hexagonal GST-147 (space group P-3m1) (+4.5% shear, axes [0001] and [1-100]) was studied in hybrid DFT (HSE06), where its calculated minimum vertical band gap equals 0.530 eV. SiBi4Te7 (space group P-3m1) (+1.5% biaxial strain in the (0001) plane) was studied in EV93, where its calculated minimum vertical band gap equals 0.646 eV. Within hybrid DFT (HSE06), Al4NP2As (space group P3m1) (on the lattice of Ga4NP2As) is found to have a calculated minimum vertical band gap of 0.471 eV. Within DD-RSH-CAM, C6H12O2 (space group P-1) is found to have a calculated minimum vertical band gap of 10.79 eV. Within TASK, K3TaSeTe3 (space group R3m) is found to have a calculated minimum vertical band gap of 2.263 eV. Within hybrid DFT (HSE06), Cd3SbBr3 (space group Pm) (on the lattice of Cd3SbI3) is found to have a calculated minimum vertical band gap of 1.114 eV. BaMgSeSO8 (space group R3) was studied in DD-RSH-CAM, where its calculated minimum vertical band gap equals 9.285 eV. Within TPSSh, LiNbO3-type zinc metagermanate is found to have a calculated minimum vertical band gap of 2.958 eV. Within rev-vdW-DF2, β-tin(II) sulfide (space group Cmcm) (+1.6% strain along [010], no Poisson relaxation) is found to have a calculated minimum vertical band gap of 0.677 eV. Experiment gives unstrained SnS (alpha-SnS, orthorhombic Pnma) a smallest direct gap of 1.39 eV (single crystal, 27 K, spectroscopic ellipsometry). BaPb2P2O8 (space group R3m) was studied in hybrid DFT (HSE06), where its calculated minimum vertical band gap equals 5.132 eV. HgSiS (space group P3m1) was studied in hybrid DFT (HSE06), where its calculated minimum vertical band gap equals 1.445 eV. CsCaBi (space group P4/nmm) (at 3 GPa) was studied in DFT (r2SCAN), where its calculated minimum vertical band gap equals 2.055 eV. HgGaSbTe (space group R3m) was studied in r²SCAN50, where its calculated minimum vertical band gap equals 2.533 eV. Within hybrid DFT (HSE06), MgCd4S3Te2 (space group R3m) (in the unit cell of MgZn4S3Te2) is found to have a calculated minimum vertical band gap of 1.212 eV. ZrP2O6H2 (space group P-3m1) ((0001)-plane biaxial strain: -0.8%) was studied in HSE06+D3, where its calculated minimum vertical band gap equals 6.279 eV, its strain energy per atom equals 1.189 meV atom⁻¹ and its average in-plane stress (σ_xx + σ_yy)/2 (tensile > 0) equals -1.669 GPa. ZnGaF5 (space group Immm) (+3% strain along [100], no Poisson relaxation) was studied in GLLB-SC, where its calculated minimum vertical band gap equals 7.557 eV. Within hybrid DFT (HSE06), PtSTe (space group F-43m) is found to have a calculated minimum vertical band gap of 1.438 eV, a Voigt–Reuss–Hill shear modulus of 26.16 GPa, a Hill Young's modulus E_H of 67.01 GPa, a single-crystal elastic constant C11 of 75.56 GPa, a single-crystal elastic constant C12 of 38.65 GPa and a single-crystal elastic constant C44 of 33.05 GPa. Hf4Te3SeH4I4 (space group R3m) was studied in optB88-vdW, where its calculated minimum vertical band gap equals 1.934 eV. LiF2H (space group R-3m) ((11-20)-plane biaxial strain: +4.5%) was studied in GW (G₀W₀@PBEsol), where its calculated minimum vertical band gap equals 12.36 eV. Ba3Mg2Cu2As4 (space group P-3m1) (+2% strain along [11-20], no Poisson relaxation) was studied in B1WC, where its calculated minimum vertical band gap equals 1.237 eV. C4H8N12S6 (space group P21/c) was studied in PBEsol+D3(BJ), where its calculated minimum vertical band gap equals 0.301 eV. Within hybrid DFT (HSE06), In4AlAs5 (space group Cm) is found to have a calculated minimum vertical band gap of 0.842 eV. Within DFT (LDA), tetrafluorosilane (SiF4) (space group C2/c) is found to have a calculated minimum vertical band gap of 7.700 eV. CdSc2SnO6 (space group R3) (in the unit cell of MgSc2SnO6) was studied in DFT-PBEsol, where its calculated minimum vertical band gap equals 2.968 eV. HfTiMo2O10 (space group P-1) (in the unit cell of HfZrMo2O10) was studied in r²SCAN+D3(BJ), where its calculated minimum vertical band gap equals 2.537 eV. Within HSE06+D3, ZrSn2PtSe8 (space group P2/m) is found to have a calculated minimum vertical band gap of 0.968 eV. Within HSE12s, magnesium boron nitride (Mg3BN3) (space group P4/mmm) (+2% equibiaxial strain in (001), other strain components zero) is found to have a calculated minimum vertical band gap of 1.490 eV and a median optical excitation energy of 9.101 eV. Ag2PdO2 (space group Immm) was studied in hybrid DFT (HSE06), where its calculated minimum vertical band gap equals 2.261 eV. TeS2 (space group P-3m1) was studied in r²SCAN50, where its calculated minimum vertical band gap equals 2.481 eV. Ar (space group R-3m) was studied in r²SCAN+D3(BJ), where its calculated minimum vertical band gap equals 9.581 eV. When Ar (fcc, Fm-3m) is measured, the band gap is 14.15 eV. Pb8S5SeTe2 (space group P2/m) was studied in r²SCAN50, where its calculated minimum vertical band gap equals 2.492 eV. Within PBEsol+D3, MgAgAlSe3 (space group Cm) (uniaxial strain ∥ [010]: -3%) is found to have a calculated minimum vertical band gap of 0.934 eV.